Simulation summary

Measurements on RuSe2 (Pa-3) find a formation enthalpy of -160 kJ/mol (at 298 K, from decomposition pressures). When RuSe₂ (#205) is calculated with DFT-r2SCAN, the energy of formation is -0.52 eV per atom.
We ran mBEEF on CdZnTe2 (Pmm2) (-2% biaxial strain in the (001) plane) and found that its theoretical smallest direct gap is 1.293 eV.
When SnLa₂SrO₆ (#148) is calculated with HSE06+BSE, the refractive index at 589 nm with excitons is 2.094.
When AlIn₂BSb₄ (#38) is calculated with PET-OMAD-S (machine-learned potential), the volume is 28.4 Å³ per atom.